{"formula": "cubic Ta-Pt compound TaPt", "sg": "Pm3̄m", "xc": "LDA", "volume [Å³ per atom]": 16.2}
{"formula": "monoclinic Pb₃CdSeTe₃", "sg": "Cm", "xc": "r²SCAN", "volume [Å³ per atom]": 32.2}
{"formula": "MgGeAl2In2Te8", "sg": "Cm", "xc": "MACE-MPA-0 (machine-learned potential)", "volume [Å³ per atom]": 31.3}
{"formula": "SnGe5Te6", "sg": "P2/m", "xc": "r²SCAN", "volume [Å³ per atom]": 27.5}
{"formula": "orthorhombic Fe-Co-Ni compound FeCo₆Ni₂", "sg": "Immm", "xc": "MACE-MPA-0 (machine-learned potential)", "volume [Å³ per atom]": 11.0}
{"formula": "rhombohedral strontium aluminum tin oxide SrAl₂SnO₆", "sg": "R32", "xc": "GGA-PBEsol", "volume [Å³ per atom]": 10.5}
{"formula": "tetragonal Sc-Rh-Pd compound Sc₅RhPd₄", "sg": "P4/mmm", "case": "-2% (100) biaxial strain", "xc": "r²SCAN", "volume [Å³ per atom]": 17.4}
{"formula": "tetragonal Hf-Ru-Ni compound Hf₃Ru₂Ni", "sg": "P4/mmm", "xc": "MACE-MPA-0 (machine-learned potential)", "volume [Å³ per atom]": 16.7}
{"formula": "trigonal Cd₂Hg₂STe₃", "sg": "P3m1", "case": "-0.5% (0001) biaxial strain", "xc": "Stillinger-Weber (force field)", "volume [Å³ per atom]": 31.2}
{"formula": "Mg5Zn", "sg": "Amm2", "xc": "BLYP", "volume [Å³ per atom]": 21.5}
{"formula": "tetragonal Hf-Pd-Cu compound HfPdCu", "sg": "I4mm", "case": "-0.5% (110) biaxial strain", "xc": "HSE", "volume [Å³ per atom]": 16.0}
{"formula": "orthorhombic UBC", "sg": "Cmcm", "case": "+0.8% (001) biaxial strain", "xc": "PET-OMat-S (machine-learned potential)", "volume [Å³ per atom]": 12.0}
{"formula": "tetragonal NpAsS", "sg": "P4/nmm", "xc": "GGA-PBEsol", "volume [Å³ per atom]": 19.1}
{"formula": "monoclinic C₂₂F₁₄", "sg": "P2₁/c", "observed": "volume 11.07 Å³/atom (173 K, diffraction)", "xc": "PET-MAD-S 1.6+D3(BJ) (machine-learned potential)", "volume [Å³ per atom]": 10.9}
{"formula": "hexagonal barium scandium aluminum oxide BaSc₂Al₂O₇", "sg": "P6₃/m", "case": "at a pressure of 4.5 GPa", "xc": "HSE", "volume [Å³ per atom]": 13.0}
{"formula": "monoclinic C₅H₁₄ClN₃", "sg": "P2₁/c", "case": "at a pressure of 2 GPa", "observed": "C5H14ClN3 (P21/c) at ambient pressure: volume 8.91 Å³/atom (120 K, diffraction)", "xc": "optB88-vdW", "volume [Å³ per atom]": 7.7}
{"formula": "rhombohedral sodium chloride NaCl₃", "sg": "R3̄m", "xc": "vdW-DF-cx", "volume [Å³ per atom]": 29.4}
{"formula": "triclinic In₇N₃Sb₂As₂", "sg": "P1", "case": "at a pressure of 2 GPa", "xc": "r²SCAN", "volume [Å³ per atom]": 22.7}
{"formula": "rhombohedral InGa₆Sb₅As₂", "sg": "R3m", "case": "+3% (0001) biaxial strain", "xc": "SevenNet-0 (machine-learned potential)", "volume [Å³ per atom]": 30.1}
{"formula": "orthorhombic calcium ruthenium silicide CaRuSi₃", "sg": "Cmmm", "xc": "PET-OMat-S (machine-learned potential)", "volume [Å³ per atom]": 18.4}
{"formula": "rhombohedral lead cadmium tin sulfide Pb₂CdSn₂S₅", "sg": "R3̄m", "xc": "LDA", "volume [Å³ per atom]": 23.3}
{"formula": "orthorhombic strontium aluminum tin germanide Sr₃Al₂SnGe", "sg": "Imm2", "xc": "r²SCAN", "volume [Å³ per atom]": 30.1}
{"formula": "rock salt HgSe", "sg": "Fm3̄m", "case": "starting from the halite prototype", "observed": "HgSe (F-43m): volume 28.15 Å³/atom (diffraction)", "xc": "MS2", "volume [Å³ per atom]": 23.1}
{"formula": "Cs2Cd2SbBi", "sg": "P4mm", "xc": "PET-OMAD-S (machine-learned potential)", "volume [Å³ per atom]": 36.3}
{"formula": "monoclinic MgHg₂STe₂", "sg": "Cm", "case": "at a pressure of 0.5 GPa", "xc": "PET-OMAD-S (machine-learned potential)", "volume [Å³ per atom]": 30.3}
{"formula": "Au3Ni4Si", "sg": "P4/mmm", "case": "at 9 GPa", "xc": "GAM", "volume [Å³ per atom]": 12.9}
{"formula": "trigonal cadmium zinc selenide CdZnSe₂", "sg": "P3m1", "xc": "r²SCAN", "volume [Å³ per atom]": 25.6}
{"formula": "rhombohedral chromium nickel fluoride CrNiF₆", "sg": "R3̄", "xc": "PET-OMat-S (machine-learned potential)", "volume [Å³ per atom]": 12.7}
{"formula": "Ba3Bi2C7", "sg": "I4/mmm", "xc": "MACE-MPA-0 (machine-learned potential)", "volume [Å³ per atom]": 20.8}
{"formula": "CsBiSSe", "sg": "R3m", "case": "+0.8% biaxial strain in the (0001) plane", "xc": "GGA-PBEsol", "volume [Å³ per atom]": 31.6}
{"formula": "monoclinic yttrium scandium indium nitride Y₆ScInN₈", "sg": "P2/m", "case": "-1.5% (100) biaxial strain", "xc": "r²SCAN", "volume [Å³ per atom]": 13.7}
{"formula": "tetragonal indium aluminum selenide In₂AlSe₄", "sg": "I4̄", "case": "-1.5% (001) biaxial strain", "xc": "PET-OMat-S (machine-learned potential)", "volume [Å³ per atom]": 30.3}